Task: estimate the MACE-MPA-0 (machine-learned potential) result for L11 NiCu in R-3m (at 4.5 GPa).
Answer: cell volume per atom 11.1 Å3/atom

Q: What does r2SCAN+D3(BJ) give for monoclinic ScGaO3 in Cm (fixed ScAlO3 cell)?
A: The theoretical VBM–CBM gap is 3.69 eV.

Q: What does MACE-MPA-0 (machine-learned potential) give for orthorhombic TaSnS4 in Cmmm (remark: doubtful: it relaxed to a cell whose proportions differ from the given one's by over 8%)?
A: The cell volume per atom is 22.8 Å3/atom.

Q: What does PET-MAD-S 1.6+D3(BJ) (machine-learned potential) give for Al3As2Sb in Imm2 (+1.6% uniaxial strain along [100]) (remark: without LO-TO splitting)?
A: The highest-frequency Γ mode without LO–TO splitting is 353 cm-1.

Task: estimate the DFT (PBEsol) result for ScAlN2 in R-3m (-0.5% biaxial strain in the (10-10) plane).
Answer: lattice parameter c 14.61 angstrom, calculated density 4.292 g/cm^3, average nearest-neighbour interatomic distance 2.101 angstrom, shortest center-to-vertex distance in the N coordination polyhedron 2.074 angstrom, first-shell N bond distance (max.) 2.189 angstrom and lattice strain Δd/d0 of the (10-10) planes 0.263 %

Task: estimate the GFN1-xTB (tight binding) result for orthorhombic SnGeSi4 in Imm2 (-2.25% biaxial strain in (001), no Poisson relaxation).
Answer: ΔE vs. the undeformed cell 13.94 meV atom⁻¹ and average of the two in-plane principal stresses (tension taken as positive) -4.394 GPa

Q: What does LAK give for rhombohedral Cu4SnBi10 in R3m (fixed Cu4SnSb10 cell)?
A: The electronic density of states near the Fermi level (within about 0.4 eV) is 0.507 states/eV per atom.

In the lab, FeTaO4 (P42/mnm) shows an ordered moment of 2.96 μB (for Fe, 77 K).
Task: estimate the DFT-LDA result for FeTaO4 in Cmm2 (remark: not the ground state).
Answer: maximum atom-resolved spin moment 3.844 Bohr magnetons

Task: estimate the CHGNet 0.3.0 (machine-learned potential) result for tetragonal La2FeAlO6 in P4/mmm.
Answer: softest optical mode frequency at q = 0 (negative if unstable) -89.15 cm-1

Task: estimate the AM05 result for trigonal CuCrTe2 in P-3m1.
Answer: electronic density of states near the Fermi level (within about 0.2 eV) 0.300 states/eV per atom, avg. Fermi velocity vF 4.386 10⁵ m/s, spin polarization ratio near the Fermi energy 66.97 % and maximum atom-resolved spin moment 3.338 Bohr magnetons

Task: estimate the PET-OMat-S (machine-learned potential) result for TlSe-type In0.5Ga0.5Se in I4/mcm (-1.5% isotropic strain within the (110) plane).
Answer: cell volume per atom 26.3 Å3/atom

Task: estimate the DFT (PBEsol) result for a 2D sheet of AlN.
Answer: E_vac − E_CBM 2.44 eV

Q: What does r2SCAN meta-GGA give for trigonal ordered InP0.5Sb0.5 in P3m1?
A: The E_form is -0.24 eV per atom.

Q: What does DFT (PBE) give for tetragonal Hf3Si2 in P4/mbm?
A: The cell volume per atom is 18.2 Å3/atom.

Q: What does DFT (PBEsol) give for HfPtSi2 in Pmma (remark: doubtful: it includes the strain energy of another functional's geometry)?
A: The E_form is -0.68 eV per atom.

In the lab, SrTiO3 (Pm-3m) at ambient pressure shows a static permittivity of 310 (293 K).
Q: What does DFT (PBEsol) give for cubic SrTiO3 in Pm-3m (at 20 GPa)?
A: The ε(0) is 102.2.

Q: What does SevenNet-0 (machine-learned potential) give for cubic Pd3Fe in Pm-3m (fixed Ni3Fe cell)?
A: The vL (polycrystal) is 5.607 km s⁻¹, the polycrystalline transverse sound velocity is 3.241 km s⁻¹ and the Debye temperature (elastic) is 481.0 K.

Task: estimate the DFT (PBEsol) result for orthorhombic WAl in Cmmm (fixed NbAl cell).
Answer: electronic density of states near the Fermi level (within about 0.2 eV) 0.705 states/eV per atom and avg. Fermi velocity vF 6.064 10⁵ m/s

Q: What does DFT (PBEsol) give for tetragonal Fe2Co3Pt3 in P4mm (-1% uniaxial strain parallel to [100])?
A: The cell volume per atom is 12.5 Å3/atom.

Q: What does r2SCAN meta-GGA give for tetragonal HfSnSi2O8 in I-4m2?
A: The electron band mass is 0.45 m₀.

Task: estimate the PET-OMat-S (machine-learned potential) result for trigonal WSiC2 in P3m1.
Answer: elastic stiffness c44 38.79 GPa

Experimentally, Mo (Im-3m) has a band gap of 0 eV (a metal, no gap).
Q: What does LDA+SOC give for cubic Mo in Im-3m?
A: The theoretical VBM–CBM gap is 0.00 eV.

Q: What does optB88-vdW give for orthorhombic FeCoPt2 in Cmmm?
A: The magnetic moment is 1.36 μ_B/atom.

Q: What does PET-MAD-S 1.6 (machine-learned potential) give for tetragonal KGaF4 in I-4m2 (remark: without LO-TO splitting)?
A: The highest-frequency Γ mode without LO–TO splitting is 626 cm-1.

In experiments on unstrained InF3 (R-3c), the band gap is 8.2 eV.
Q: What does DFT (PBEsol) give for cubic InF3 in Pm-3m (fixed ScF3 cell)?
A: The theoretical VBM–CBM gap is 4.45 eV.

Task: estimate the PET-OMAD-S (machine-learned potential) result for AlBN2 in P3m1 (-3% biaxial strain in the (0001) plane).
Answer: cell volume per atom 7.8 Å3/atom

Task: estimate the PET-MAD-S 1.6 (machine-learned potential) result for ZrNbSiGe in Pmm2.
Answer: softest optical mode frequency at q = 0 (negative if unstable) 29.75 cm-1

Q: What does SevenNet-l3i5+D3(BJ) (machine-learned potential) give for Zr2GeO6 in P-3m1 (remark: without LO-TO splitting)?
A: The highest-frequency Γ mode without LO–TO splitting is 604 cm-1.

Q: What does MS2 give for a 2D sheet of ZrSeTe (+1% equibiaxial in-plane strain) (remark: doubtful: so small a gap may close between the k-points)?
A: The theoretical VBM–CBM gap is 0.03 eV.

Q: What does r2SCAN meta-GGA give for monoclinic Ta5NbRu6 in C2/m (at 6 GPa)?
A: The electronic density of states near the Fermi level (within about 0.4 eV) is 0.765 states/eV per atom.

Task: estimate the DFT-LDA result for tetragonal ordered MgS0.8Se0.2 in I4/mmm.
Answer: Debye temperature (elastic) 535.5 K

Q: What does r2SCAN+rVV10 give for NaAuC2N2 in R-3 (remark: doubtful)?
A: The hole effective mass (harmonic mean over directions) is 0.359 m₀.